DFT results

Q: What does r²SCAN give for Ba2Zn5O7 in Cmc21 (remark: without LO-TO splitting)?
A: The highest phonon wavenumber at q = 0 (without LO–TO splitting) is 697 1/cm.

Task: estimate the r²SCAN+U result for NbFeO4 in Pbcn, orthorhombic (remark: without LO-TO splitting).
Answer: highest phonon wavenumber at q = 0 (without LO–TO splitting) 855 1/cm
Experiment gives NbFeO4 (monoclinic, P2/c) a highest zone-centre phonon of 818 cm⁻¹ (Ag, highest Raman-active mode, Raman spectroscopy).

Task: estimate the r²SCAN result for anatase TiO2 in I41/amd, tetragonal (remark: without LO-TO splitting).
Answer: highest phonon wavenumber at q = 0 (without LO–TO splitting) 631 1/cm
When TiO2 (I41/amd) is measured, the highest zone-centre phonon is 639 cm⁻¹ (anatase, powder, Raman).

Q: What does r²SCAN give for AlZnNaS3 in Cc, monoclinic (remark: without LO-TO splitting)?
A: The highest phonon wavenumber at q = 0 (without LO–TO splitting) is 470 1/cm.

Q: What does r²SCAN give for In3Mg3Pb3Na2KSe12 in P2/m, monoclinic (remark: without LO-TO splitting)?
A: The highest phonon wavenumber at q = 0 (without LO–TO splitting) is 216 1/cm.

Q: What does HSE06 give for Ti2CdBaO6 in Fm-3m, cubic (remark: without LO-TO splitting)?
A: The highest phonon wavenumber at q = 0 (without LO–TO splitting) is 839 1/cm.

Q: What does B3LYP give for Ti7ScNaO16 in Pmm2, orthorhombic (remark: without LO-TO splitting)?
A: The highest phonon wavenumber at q = 0 (without LO–TO splitting) is 794 1/cm.

Task: estimate the r²SCAN result for MgSi2O5 in P-1, triclinic (remark: without LO-TO splitting).
Answer: highest phonon wavenumber at q = 0 (without LO–TO splitting) 1194 1/cm

Task: estimate the r²SCAN+U result for VO2F in Pbam, orthorhombic (remark: without LO-TO splitting).
Answer: highest phonon wavenumber at q = 0 (without LO–TO splitting) 1123 1/cm

Task: estimate the PBE0 result for HfO2 in I4/m, tetragonal (remark: without LO-TO splitting).
Answer: highest phonon wavenumber at q = 0 (without LO–TO splitting) 815 1/cm
When HfO2 (P21/c) is measured, the highest zone-centre phonon is 773 cm⁻¹ (Raman scattering).

Task: estimate the r²SCAN+U result for orthorhombic WO3 in Pbcn, orthorhombic (remark: without LO-TO splitting).
Answer: highest phonon wavenumber at q = 0 (without LO–TO splitting) 1078 1/cm

Task: estimate the HSE06 result for Ti3O4(TeO3)2 in P-1 (remark: without LO-TO splitting).
Answer: highest phonon wavenumber at q = 0 (without LO–TO splitting) 862 1/cm

Task: estimate the r²SCAN result for RuRb4F6 in R-3c, rhombohedral (remark: without LO-TO splitting).
Answer: highest phonon wavenumber at q = 0 (without LO–TO splitting) 409 1/cm

Task: estimate the r²SCAN+U result for V5MnO12 in P2/c, monoclinic (remark: without LO-TO splitting).
Answer: highest phonon wavenumber at q = 0 (without LO–TO splitting) 828 1/cm

Q: What does r²SCAN give for Al3MgGeN5 in C2221, orthorhombic (remark: without LO-TO splitting)?
A: The highest phonon wavenumber at q = 0 (without LO–TO splitting) is 845 1/cm.

Q: What does r²SCAN give for AlScN2 in Pna21, orthorhombic (remark: without LO-TO splitting)?
A: The highest phonon wavenumber at q = 0 (without LO–TO splitting) is 744 1/cm.

Task: estimate the r²SCAN+rVV10 result for Sr2B6O11 in P2/c, monoclinic (remark: without LO-TO splitting).
Answer: highest phonon wavenumber at q = 0 (without LO–TO splitting) 1570 1/cm

Task: estimate the r²SCANh result for Ba3Ti3O6(BO3)2 in P31m (remark: without LO-TO splitting).
Answer: highest phonon wavenumber at q = 0 (without LO–TO splitting) 1345 1/cm

Task: estimate the r²SCANh result for TaLiCs2O4 in Fddd, orthorhombic (remark: without LO-TO splitting).
Answer: highest phonon wavenumber at q = 0 (without LO–TO splitting) 851 1/cm

Q: What does r²SCAN give for BeLiF3 in C2/c, monoclinic (remark: without LO-TO splitting)?
A: The highest phonon wavenumber at q = 0 (without LO–TO splitting) is 909 1/cm.

Q: What does B3LYP give for SnTi3O8 in C2/m, monoclinic (remark: without LO-TO splitting)?
A: The highest phonon wavenumber at q = 0 (without LO–TO splitting) is 782 1/cm.

Task: estimate the GGA-PBEsol result for WIrSrKO6 in F-43m, cubic (remark: without LO-TO splitting).
Answer: highest phonon wavenumber at q = 0 (without LO–TO splitting) 862 1/cm

Q: What does PBE0 give for W4Ta2Er4TlRbO24 in P-1, triclinic (remark: without LO-TO splitting)?
A: The highest phonon wavenumber at q = 0 (without LO–TO splitting) is 1021 1/cm.

Task: estimate the r²SCAN result for Na2Si2O5 in I41, tetragonal (remark: without LO-TO splitting).
Answer: highest phonon wavenumber at q = 0 (without LO–TO splitting) 1100 1/cm